Calculated properties

Q: What does DFT-r2SCAN give for HfRh2Al5 (Cm)?
A: The volume is 15.6 Å³ per atom.

Task: estimate the PET-OMat-S+D3(BJ) (machine-learned potential) result for Na2H16SO12 (No. 2) (+0.75% biaxial strain in the (001) plane).
Answer: volume 8.6 Å³ per atom
When unstrained Na2H16SO12 (P-1) is measured, the volume is 8.45 Å³/atom (293 K, diffraction).

Task: estimate the DFT-PBEsol result for IrBaK2O4 (No. 119) (+1% biaxial strain in the (001) plane).
Answer: volume 17.5 Å³ per atom

Q: What does PET-MAD-S 1.6 (machine-learned potential) give for La4CSeS (No. 74)?
A: The volume is 28.9 Å³ per atom.